Simulation summary

HSE06 run on Sr3Ga2O6 (R-3c, No. 167) finished: calculated band-gap energy = 3.93 eV
HSE06 run on RuGaCl6 (R-3, No. 148), +3% biaxial strain in the (0001) plane, other dimensions held finished: calculated band-gap energy = 1.72 eV
PBEsol+DMFT run on Cu2MnTiS4 (Fmm2), on the lattice of Cu2MnZrS4 finished: calculated band-gap energy = 1.29 eV
GW (G0W0@r2SCAN) run on Hg2BiSbO6 (R-3, No. 148) finished: calculated band-gap energy = 2.31 eV
r2SCAN+D3(BJ) run on AsOF (Cc), +3% biaxial strain in the (100) plane, other dimensions held finished: calculated band-gap energy = 4.70 eV
GLLB-SC run on Na3Ba3Sb2Bi (P-62m, No. 189) finished: calculated band-gap energy = 1.86 eV
HSE06 run on Hf4NiPd7Zn4 (P-43m, No. 215), on the lattice of Hf4NiPd7Sn4 finished: calculated band-gap energy = 0.00 eV
WC run on CsGeTaS5 (P-1, No. 2), at 2 GPa finished: calculated band-gap energy = 0.81 eV [experiment: CsGeTaS5 (triclinic) at ambient pressure: band gap = 1.99 eV]
r2SCAN+D3(BJ) run on C16H12N8S2 (P-1, No. 2) finished: calculated band-gap energy = 2.10 eV
HSE06 run on ordered Si0.5Sn0.5 (Cm, No. 8) finished: calculated band-gap energy = 0.00 eV
r²SCAN run on ordered PbCdS1.5Se0.5 (P4/mmm, No. 123) finished: calculated band-gap energy = 0.00 eV
HSE06+D3 run on CO2 (Pnma, No. 62) finished: calculated band-gap energy = 8.37 eV
HSE06 run on Ta6ON5 (I4/mmm, No. 139) finished: calculated band-gap energy = 0.00 eV
HSE06 run on Zr3Rh2PdAlIn2 (Amm2, No. 38), +2% biaxial strain in the (001) plane, other dimensions held finished: calculated band-gap energy = 0.00 eV
BEEF-vdW run on CSe2 (P-3m1, No. 164) finished: calculated band-gap energy = 0.00 eV
mBEEF run on ferroelectric KDP (KH2PO4) finished: calculated band-gap energy = 6.22 eV [experiment: KH2PO4 (I-42d): band gap = 7.0 eV (298 K)]
TM run on MnGa2BiO8 (Cmmm, No. 65), on the lattice of MnGa2SbO8 finished: calculated band-gap energy = 0.00 eV
HSE06 run on Li5PS4Cl2 (Amm2, No. 38) finished: calculated band-gap energy = 3.84 eV
HSE06 run on Al4PBiSb2 (I-42m) finished: calculated band-gap energy = 1.23 eV
HSE06 run on 87R-SiC (R3m, No. 160), +1.5% uniaxial strain along [1-100] finished: calculated band-gap energy = 2.78 eV [experiment: unstrained SiC (phase not stated): band gap = 3.26 eV]
HSE06+D3 run on C2H12Ga2N2 (P21/c), +1.5% shear strain between [001] and [010] finished: calculated band-gap energy = 6.06 eV
DD-r2SCANH run on BiAlBr6 (R-3, No. 148) finished: calculated band-gap energy = 3.72 eV
GW (G0W0@LDA) run on K3TeF (Pm-3m, No. 221) finished: calculated band-gap energy = 3.90 eV
HISS run on ordered Cs0.5Rb0.5CdSb0.5As0.5 (Imm2, No. 44) finished: calculated band-gap energy = 0.67 eV
GGA-PBEsol run on LaCuGa3 (I4mm, No. 107), +1% uniaxial strain along [110] finished: calculated band-gap energy = 0.00 eV [experiment: unstrained LaCuGa3 (I4mm): band gap = 0 eV (a metal, no gap)]
r2SCAN0 run on C4H10N4O2 (P-1, No. 2), at 4 GPa finished: calculated band-gap energy = 7.44 eV
PBEsol+DMFT run on Ca2Ti2As2OCl2 (I4/mmm, No. 139), +0.75% biaxial strain in the (001) plane finished: calculated band-gap energy = 0.00 eV
HSE06 run on ordered Ba0.5Sr0.5Cl2 (P4/mmm, No. 123) finished: calculated band-gap energy = 6.45 eV
evGW@r2SCAN run on Mg2AgGaSeS3 (Cm, No. 8) finished: calculated band-gap energy = 3.78 eV
optB88-vdW run on ordered In0.75Ga0.25P0.25Sb0.75 (Pm, No. 6), on the lattice of In3GaAsSb3 finished: calculated band-gap energy = 0.00 eV
HSE06 run on Sr4SO3 (P-43m, No. 215) finished: calculated band-gap energy = 3.71 eV
MS-B86bl run on Ruddlesden–Popper Sr3V2O7, at 3 GPa finished: calculated band-gap energy = 0.00 eV